Computed values

compound & symmetry & case & theory & remark & result & measured \\
\hline
Ti4Ga3Hg & I4/mmm & - & DFT-HSE06 & - & density of states within about 0.2 eV of the Fermi energy 0.480 states/eV per atom & - \\
SrGa$_2$Te$_4$ & Cccm & - & DFT-r2SCAN & - & calculated direct gap E$_g$,dir 0.884 eV & SrGa2Te4 (I4/mcm): band gap 0.93 eV (powder, 295 K, diffuse reflectance) \\
Cs$_2$MgI$_2$Cl$_2$ & I4/mmm & - & DFT-PBEsol & - & static ε$_r$ 8.7 & - \\
Ag7Si & Fm-3m & - & DFT-r2SCAN & - & calculated density 9.600 g/cc; mean nearest-neighbour distance 2.882 Å; unit cell dimension a 8.153 Å; average distance from the Ag site to its 12 nearest neighbors 2.882 Å & - \\
Cd4SSe2Te & I-42m & - & DFT-r2SCAN & - & mean atomic volume 29.4 A^3/atom & - \\
BAl$_2$P$_2$As & P3m1 & - & DFT-r2SCAN & - & formation energy per atom -0.30 eV per atom & - \\
TiNiAg & I4mm & - & DFT-HSE06 & - & second-order elastic constant C$_{13}$ 102.5 GPa; second-order elastic constant C$_{33}$ 196.3 GPa; second-order elastic constant C$_{44}$ 74.32 GPa; ν$_H$ 0.317 & - \\
AgPd & I4$_1$/amd & - & LDA (VWN) & - & density of states within about 0.2 eV of the Fermi energy 0.400 states/eV per atom & - \\
Zr$_2$MoN & Immm & - & DFT-r2SCAN & - & formation energy per atom -0.72 eV per atom & - \\
NbS$_2$ & R$\bar{3}$m & - & GFN1-xTB (tight binding) & - & density of states within about 0.4 eV of the Fermi energy 0.905 states/eV per atom & - \\
CsRb$_3$Se$_2$ & P$\bar{4}$m2 & - & r2SCAN-L & - & formation energy per atom -1.20 eV per atom & - \\
Cd2HgS2Te & P3m1 & - & TASK & doubtful: the gap is so narrow that the bands may be inverted & electron band mass 0.09 m_e & - \\
VReP$_2$ & P$\bar{3}$m1 & - & DFT-PBEsol & - & lowest zone-center optical phonon frequency (negative if imaginary) 176.2 1/cm & - \\
GaB$_2$N$_2$P & I$\bar{4}$m2 & - & DFT-r2SCAN & doubtful & electron band mass 0.47 m_e & - \\
K$_2$UO$_4$ & I4/mmm & - & BLYP & - & calculated direct gap E$_g$,dir 2.057 eV & - \\
V$_3$Te$_4$ & P6$_3$/m & - & vdW-DF3-opt2 & - & calculated E$_{gap}$ 0.00 eV & - \\
Rb$_2$CaMgSb$_2$ & P$\bar{4}$m2 & - & DFT-r2SCAN & - & mean atomic volume 37.4 A^3/atom & - \\
HfSn$_2$O$_6$ & P$\bar{3}$1m & on the lattice of HfPt2O6 & DFT-r2SCAN & - & lowest zone-center optical phonon frequency (negative if imaginary) 91.59 1/cm; mean electronic dielectric constant ε$_∞$ 4.129; directionally averaged long-wavelength refractive index 2.032; birefringence Δn (n$_e$ − n$_o$) -0.082 & - \\
AlCoRhNi & Pmmm & - & DFT-PBEsol & - & mean atomic volume 11.9 A^3/atom & - \\
YLuO$_2$H$_2$ & P$\bar{4}$m2 & - & MACE-MPA-0 (machine-learned potential) & - & second-order elastic constant C$_{44}$ 67.86 GPa; ν$_H$ 0.266; longitudinal wave velocity of the polycrystalline aggregate 5.839 km/s; isotropic aggregate V$_S$ 3.297 km/s; Debye temperature from elastic constants 481.0 K & - \\
VB$_2$F$_8$ & C2/m & - & LDA+U & - & net magnetic moment μ 0.27 μB per atom & - \\
ScAu$_2$Sb & I4/mmm & - & DFT-HSE06 & - & calculated E$_{gap}$ 0.00 eV & - \\
FrRuF$_6$ & R$\bar{3}$m & - & DFT-PBEsol & without LO-TO splitting & maximum zone-center phonon frequency (no LO-TO splitting) 637 1/cm & - \\
Ti$_2$Li & I4/mmm & - & HISS & - & lowest zone-center optical phonon frequency (negative if imaginary) 125.5 1/cm & - \\
VPd5 & Cmmm & - & DFT-r2SCAN & - & mean atomic volume 14.7 A^3/atom & - \\
CsK$_3$Cl$_4$ & Cmmm & +4.5% biaxial strain in the (010) plane, other dimensions held & DFT-r2SCAN & - & calculated direct gap E$_g$,dir 5.324 eV & - \\
AuInSn & P4/nmm & - & r2SCAN+SOC & - & density of states within about 0.2 eV of the Fermi energy 0.333 states/eV per atom & - \\
Rb$_2$CaCl$_2$I$_2$ & I4/mmm & -1% biaxial strain in the (001) plane & DFT-r2SCAN & - & calculated direct gap E$_g$,dir 4.870 eV & - \\
Sn5Ge2Si3 & R3m & at 1 GPa & DFT-HSE06 & - & mean atomic volume 27.4 A^3/atom & - \\
RaPdBr6 & R-3m & on the lattice of RaPdCl6 & DFT-PBEsol & - & calculated E$_{gap}$ 0.00 eV & - \\
BaCe$_2$Se$_3$ & P$\bar{3}$m1 & - & DFT-HSE06 & doubtful & formation energy per atom -2.14 eV per atom & - \\
YZr2Ni2 & I4/mmm & on the lattice of YTa2Ni2 & DFT-HSE06 & - & calculated E$_{gap}$ 0.00 eV & - \\